Computed values

formula; symmetry; case; method; remark; result; measured
scheelite zirconium orthogermanate; -; -; r²SCAN+rVV10; -; "elastic stiffness coefficient c33 334 GPa; elastic stiffness coefficient c44 82.3 GPa; elastic stiffness coefficient c66 107 GPa"; -
filled skutterudite LaFe4Sb12; -; -; r²SCAN+D3; in its own antiferromagnetic order; magnetization M 0.00 μB per atom; -
Sm2Ti2O5S2; I4/mmm, #139; -; MS2; -; "a 3.812 angstrom; length of lattice vector c 22.969 angstrom"; a = 3.819, c = 22.964 Å (diffraction)
orthorhombic SiP; Cmc21; on the r2SCAN+rVV10 structure; G₀W₀@PBE; -; calculated minimum direct band gap 2.09 eV; band gap 1.71 eV
tungsten(VI) oxytetrafluoride (WOF4); P-1, #2; -; r²SCANh; -; average volume per atom 14.7 Å³ per atom; WOF4 (C2/m): volume 14.86 Å³/atom (diffraction)
pseudo-hollandite TlCr5Se8; -; -; r²SCANh; -; "a 18.944 angstrom; lattice parameter b 3.667 angstrom; length of lattice vector c 9.104 angstrom; lattice angle β 105.37 deg"; a = 18.699, b = 3.594, c = 8.942 Å (diffraction, on the paper's own axes)
rhenium carbide Re2C; P63/mmc, #194; -; PBE; -; "orientation-averaged shear modulus G 266 GPa; orientation-averaged Young's modulus 654 GPa; Poisson's ratio of a randomly oriented polycrystal 0.229; elastic stiffness coefficient c11 726 GPa; elastic stiffness coefficient c12 222 GPa; elastic stiffness coefficient c13 201 GPa"; -
α-ThSi2-type LaSi2; I41/amd; -; revTPSS; -; calculated energy gap 0.00 eV; band gap 0 eV (tetragonal, a metal, no gap)
LiSrAl3N4; P-1; on the r2SCAN structure; PBE0; -; calculated minimum direct band gap 5.12 eV; -
cobaltous bromide (CoBr2); P-3m1, #164; -; PBE0; -; calculated minimum direct band gap 4.34 eV; CoBr2 (P-3m1): band gap 3.0 eV (film, 1 layer, scanning tunnelling spectroscopy)
intermetallic HoRh; Pm-3m, #221; -; r²SCAN+D4; 4f moments left out; Rh spin magnetic moment m_s 0.00 Bohr magnetons; -
α-calcium tetraborate; -; -; HSE06+D3; -; calculated minimum direct band gap 7.68 eV; -
CuCd(SeO3)2; P21/c, #14; on the r2SCAN structure; r²SCAN with independent particles and HSE06's gap, where absorption reaches 1 per μm; -; calculated E_g (optical) 4.09 eV; -
antimonic oxide (Sb2O5); C2/c, #15; -; LDA; -; "a 12.615 angstrom; lattice parameter b 4.767 angstrom; length of lattice vector c 5.414 angstrom; lattice angle β 103.87 deg"; a = 12.65, b = 4.78, c = 5.42 Å (powder, X-ray diffraction, on the paper's own axes)
ferroelectric lithium metaniobate; R3c, #161; -; HSE06+D3; -; static ε_r 33.6; static permittivity 28 (single crystal, 298 K, component along modulating field)
Mo5Ge3; P63/mcm; -; r2SCAN; -; formation energy from the elements 0.00 eV/atom; -
cotunnite-type PbBr2; Pnma; -; PBE; -; calculated energy gap 2.66 eV; band gap 4.23 eV (from exciton spectrum)
barium thulium copper oxide BaTm2CuO5; Pnma, #62; -; r²SCANh; -; average volume per atom 13.1 Å³ per atom; volume 13.39 Å³/atom (diffraction)
ruthenium titanium germanide Ru2TiGe; Fm-3m, #225; -; revPBE; -; a 6.106 angstrom; a = 6.034 Å (polycrystal, 300 K, powder X-ray diffraction)
disodium sulfite (Na2SO3); P-3, #147; -; r2SCAN; -; formation energy from the elements -1.79 eV/atom; formation enthalpy -1123 kJ/mol (298.15 K)
B1 manganous oxide; -; -; RPBE; -; a 4.489 angstrom; a = 4.445 Å (manganosite)
cesium mercury iodide Cs2Hg3I8; Cm, #8; -; r²SCAN, corrected for spin-orbit coupling; -; formation energy from the elements -0.83 eV/atom; -
PbO; P4/nmm; -; PBE+D3; -; "a 4.035 angstrom; length of lattice vector c 4.994 angstrom"; a = 3.97 Å (tP4)
Al2Mo3O12; P21/c; -; r2SCAN; -; optical dielectric constant 3.08; -